First-principles data

DFT (PBEsol) run on MoSiV2 (Ama2, No. 40) finished: volume per atom = 13.2 Å³/atom
M06-HF run on La4PtO8 (Cmmm), at 6 GPa finished: calculated minimum direct band gap = 10.12 eV
DFT-LDA run on Pt2S4Se2Sn (P3m1, No. 156), (0001) in-plane biaxial strain of +1.5% finished: calculated minimum direct band gap = 0.854 eV
r2SCAN meta-GGA run on delta-molybdenum mononitride (P6_3mc, No. 186), P = 15 GPa finished: average DOS within approximately ±0.4 eV of the Fermi level = 0.359 states/eV per atom
r2SCAN meta-GGA run on CaO6Ru2Sr (P4/mmm, No. 123) finished: volume per atom = 12.0 Å³/atom
r2SCAN+rVV10 run on Ag2PdO2 (Immm), +1% biaxial strain in the (010) plane finished: volume per atom = 13.6 Å³/atom [expt.: unstrained Ag2PdO2 (Immm): volume = 13.56 Å³/atom (diffraction)]
DFT (PBEsol) run on FeGe2Mn (P4/mmm, No. 123) finished: magnetic moment per atom = 0.17 μ_B/atom
r2SCAN meta-GGA run on MgPbSe5Sn3 (Cm, No. 8), +1% uniaxial strain parallel to [001] finished: volume per atom = 26.9 Å³/atom